Calculated properties

crystal & symmetry & system & functional & atomic volume [Å3/atom] & measured \\
\hline
Rh3AgB4 & Pmm2, orthorhombic & uniaxial [001] strain of +1% & DFT (PBE) & 10.7 & - \\
MoAg & Cmmm, orthorhombic & - & DFT (PBEsol) & 15.7 & - \\
CoPd3 & P4/mmm, tetragonal & - & SevenNet-l3i5 (machine-learned potential) & 14.5 & - \\
Mg3B5C & Amm2, orthorhombic & +2.4% isotropic strain within the (010) plane & DFT (PBE) & 9.6 & - \\
nickel titanium austenite & - & - & PW91 & 13.6 & TiNi (P21/m): volume 13.68 Å³/atom (diffraction) \\
karrooite (magnesium dititanate) & Cmcm, orthorhombic & - & LAK & 11.6 & volume 11.37 Å³/atom (diffraction) \\
GdCu9In2 & P4/mbm, tetragonal & - & PBE+U & 15.1 & - \\
lanthanum scandate (LaScO3) & P3m1, trigonal & - & DFT (PBEsol) & 13.6 & LaScO3 (Pnma): volume 13.31 Å³/atom (diffraction) \\
TaPbSe2 & P-6m2, hexagonal & at 2 GPa & PET-MAD-S 1.6 (machine-learned potential) & 24.0 & TaPbSe2 (P-6m2) at ambient pressure: volume 23.96 Å³/atom (diffraction) \\
CaV2As2 & P-3m1, trigonal & +0.75% isotropic strain within the (0001) plane & SevenNet-0 (machine-learned potential) & 19.6 & - \\
titania (TiO2) & P3_121, trigonal & - & DFT (PBE) & 20.0 & TiO2 (P42/mnm): volume 10.39 Å³/atom (diffraction) \\
YLuTa2O8 & P2 & - & DFT (LDA) & 11.5 & - \\
TaTi2SnSe8 & P2/m & - & PBE+D3(BJ) & 22.5 & - \\
SnGeSi4O12 & C2 & - & DFT (PBE) & 13.9 & - \\
wurtzite InP & P63mc & +2% biaxial strain in the (0001) plane & PBE+D3(BJ) & 26.8 & unstrained InP (F-43m): volume 25.41 Å³/atom (diffraction) \\
hexagonal zinc(II) selenide & - & - & DFT (PBEsol) & 22.5 & volume 22.39 Å³/atom (diffraction) \\
InGaPAs & R3m, rhombohedral & +2.4% isotropic strain within the (0001) plane & GFN1-xTB (tight binding) & 25.2 & - \\
InGaAlN3 & P6_3mc, hexagonal & - & PET-OMat-S (machine-learned potential) & 12.8 & - \\
spinel chromium(II,III) oxide & Fd-3m, cubic & at 8 GPa & DFT (PBEsol) & 9.8 & - \\
KLaZr2O6 & I-42m, tetragonal & at 1.5 GPa & PBEsol+D3(BJ) & 13.3 & - \\
BaTi2SnO6 & R32, rhombohedral & at 6 GPa & DFT (PBEsol) & 11.8 & - \\
boron arsenide (BAs) & Fmm2, orthorhombic & - & DFT (LDA) & 18.2 & BAs (F-43m): volume 13.63 Å³/atom (diffraction) \\
HfTi3O8 & P-4m2, tetragonal & - & PET-OMat-S+D3(BJ) (machine-learned potential) & 10.2 & - \\
h-BN & P63/mmc & +1.2% biaxial strain in the (0001) plane & rVV10 & 9.4 & unstrained BN (P63/mmc): volume 9.04 Å³/atom (diffraction) \\